tetragonal WO3 (space group P4/ncc)
functional: r²SCAN
ρ_calc: 7.079 g/cm³
⟨dNN⟩: 1.830 Å
lattice parameter along the a axis: 5.245 Å
c-axis length: 7.909 Å
shortest interatomic distance involving W: 1.757 Å
lab value: a = 5.288, c = 7.863 Å (diffraction); WO3 (P21/c): density = 7.16 g/cm³

TaZrC2 (space group R-3m)
functional: GGA-PBEsol
ρ_calc: 10.46 g/cm³
⟨dNN⟩: 2.257 Å
lattice parameter along the a axis: 3.213 Å
c-axis length: 31.57 Å
Ta-site bond length averaged over the 6 nearest neighbours: 2.237 Å

BaCaTi2O6 (space group Fm-3m), biaxial ε∥ = +2.4%, (001) plane
functional: GGA-PBEsol
ρ_calc: 4.923 g/cm³
⟨dNN⟩: 2.133 Å
min. Ba–1NN distance: 2.786 Å
longest Ba bond length in the first coordination shell: 2.838 Å
out-of-plane strain ε⊥ for the (001) orientation: -1.413 %

ZrSSe (space group P-3m1)
functional: PBE+D3(BJ)
ρ_calc: 4.968 g/cm³
⟨dNN⟩: 2.615 Å
lattice parameter along the a axis: 3.594 Å
c-axis length: 12.09 Å
Zr-site bond length averaged over the 6 nearest neighbours: 2.639 Å

AgAsS (space group Pnma)
functional: GGA-PBE
ρ_calc: 4.915 g/cm³
⟨dNN⟩: 2.353 Å
lattice parameter along the a axis: 12.05 Å
lattice parameter b: 3.983 Å
c-axis length: 6.049 Å
Ag-site bond length averaged over the 4 nearest neighbours: 2.574 Å

Sr2BiTaO6 (space group Pmm2)
functional: rev-vdW-DF2
ρ_calc: 6.520 g/cm³
⟨dNN⟩: 2.103 Å
lattice parameter along the a axis: 3.985 Å
lattice parameter b: 7.764 Å
c-axis length: 5.443 Å
Sr-site bond length averaged over the 6 nearest neighbours: 2.697 Å

PtCoCuAl (space group P4mm)
functional: GGA-PBE
ρ_calc: 11.04 g/cm³
⟨dNN⟩: 2.513 Å
lattice parameter along the a axis: 2.903 Å
c-axis length: 6.148 Å
Pt-site bond length averaged over the 13 nearest neighbours: 2.751 Å

GaS (space group P63/mmc), started as wurtzite
functional: r2SCAN+D3(BJ)
ρ_calc: 4.043 g/cm³
⟨dNN⟩: 2.520 Å
lattice parameter along the a axis: 4.365 Å
c-axis length: 5.066 Å
shortest interatomic distance involving Ga: 2.520 Å
lab value: GaS (hexagonal (lamellar), P63/mmc): density = 3.86 g/cm³

CuAu-type NiPt, ferromagnetic (110) sheets with alternating magnetization
functional: GGA-PBEsol
ρ_calc: 16.55 g/cm³
⟨dNN⟩: 2.595 Å

A15 V3Ga (space group Pm-3n)
functional: GGA-PBEsol
ρ_calc: 7.016 g/cm³
⟨dNN⟩: 2.431 Å
lattice parameter along the a axis: 4.723 Å
V-site bond length averaged over the 14 nearest neighbours: 2.744 Å
lab value: density = 6.64 g/cm³ (x-ray lattice parameters), a = 4.818 Å

NbNiSi2 (space group I-4m2)
functional: GGA-PBE
ρ_calc: 6.338 g/cm³
⟨dNN⟩: 2.516 Å
lattice parameter along the a axis: 3.559 Å
c-axis length: 8.597 Å
Si-site bond length averaged over the 12 nearest neighbours: 2.699 Å

MgPbO3 (space group Pnma), at 5 gigapascals
functional: r²SCAN
ρ_calc: 7.876 g/cm³
⟨dNN⟩: 2.026 Å
shortest interatomic distance involving Pb: 2.116 Å